Formula, Space group, System, experiment, Method, Remark, Result
YLuO3, P3m1, -, -, r²SCAN, -, "theoretical direct gap Eg,dir 4.925 eV"
NaGaF4, R-3m, -, -, PBEsol, -, volume 11.2 Å³ per atom
monoclinic Ga2O3, -, -, band gap 4.8 eV, PBEsol, -, theoretical energy band gap 1.78 eV
ReSeTe, -, 2D sheet, -, WC, -, theoretical energy band gap 0.00 eV
hexagonal CdSe, -, +1% uniaxial strain along [0001], -, PBE, -, lowest Γ-point phonon frequency excluding acoustic modes (imaginary reported as negative) 31.51 cm-1
NiFe, P4mm, -1% biaxial strain in the (001) plane, "unstrained NiFe (tetrataenite, P4/mmm): density 8.28 g/cm³", PBE, -, cell length a 2.480 Å; unit-cell parameter c 14.56 Å; volumetric mass density 8.495 g/cc; average nearest-neighbour interatomic distance 2.480 Å; shortest Fe–X distance (X in the first shell) 2.480 Å; maximum distance from Fe to its first-shell neighbors 2.608 Å
wurtzite AlP, P63mc, -1.2% biaxial strain in the (11-20) plane, -, WC, -, lowest Γ-point phonon frequency excluding acoustic modes (imaginary reported as negative) 93.66 cm-1
Zr3TiO8, Pmm2, -, -, LDA, -, cell length a 3.514 Å; cell parameter along the b axis 7.026 Å; unit-cell parameter c 5.107 Å; volumetric mass density 5.921 g/cc; average nearest-neighbour interatomic distance 1.999 Å
LuGa2AlS6, R3, +1.5% biaxial strain in the (0001) plane, -, PBEsol, -, relative change in the (0001) interplanar spacing -1.273 %
Sn2S3Se, P3m1, -, -, PBE+D3(BJ), -, volume 23.3 Å³ per atom
AlGaB2N4, Amm2, -, -, LDA, -, effective mass of electrons 0.48 m_0
C1b NiMnSb, -, -1.2% uniaxial strain along [001], unstrained NiMnSb (F-43m): volume 17.23 Å³/atom (diffraction), PBE, -, volume 17.1 Å³ per atom
Hf2ZrS5Se, -, 2D sheet, -, WC, -, harmonic average of the effective mass of holes over crystal directions 0.212 m_0
chalcopyrite CdGeP2, I-42d, -, volume 22.15 Å³/atom (diffraction), PBE, -, volume 23.4 Å³ per atom
Ca2BiTaO6, P4/mmm, -, -, PBE, -, volume 15.3 Å³ per atom
SnSi2, P-3m1, -, -, PBE, -, Voigt–Reuss–Hill shear modulus 41.65 GPa; aggregate Young's modulus Y (VRH) 102.5 GPa; single-crystal elastic constant C11 123.2 GPa; single-crystal elastic constant C12 35.53 GPa; single-crystal elastic constant C13 28.96 GPa; single-crystal elastic constant C33 137.9 GPa
Hf3Zr4C2N5, I4mm, +0.8% biaxial strain in the (001) plane, -, PET-MAD-S 1.6 (machine-learned potential), -, energy difference ΔE with respect to the unstrained lattice 2.521 meV atom⁻¹; average of the two in-plane principal stresses (tension taken as positive) 4.079 GPa
Li6MgO4, P63mc, -, -, PBE, -, cell length a 6.770 Å; unit-cell parameter c 5.165 Å; volumetric mass density 2.105 g/cc; average nearest-neighbour interatomic distance 1.911 Å
PdNiCu4Ga4, P4mm, -, -, SevenNet-0 (machine-learned potential), doubtful: it relaxed to a cell whose proportions differ from the given one's by over 8%, formation energy per atom -0.18 eV per atom
In2S3, R-3, -, In2S3 (R-3c): volume 21.83 Å³/atom (diffraction), CHGNet 0.3.0 (machine-learned potential), -, volume 23.8 Å³ per atom
TiMo4, R-3m, at 6 GPa, -, PET-OMat-S (machine-learned potential), -, volume 15.8 Å³ per atom
AgIn4AuSn4, C2, +2.4% biaxial strain in the (010) plane, -, PBEsol+D3(BJ), doubtful, density of electronic states g(E) within roughly 0.2 eV on either side of the Fermi level 0.535 states/eV per atom
PdNiCuAg, Cm, -, -, PBE, -, average nearest-neighbor distance at the 12-coordinate Cu site 2.719 Å
CdZnSeTe, P3m1, -, -, MACE-MPA-0 (machine-learned potential), -, formation energy per atom -0.55 eV per atom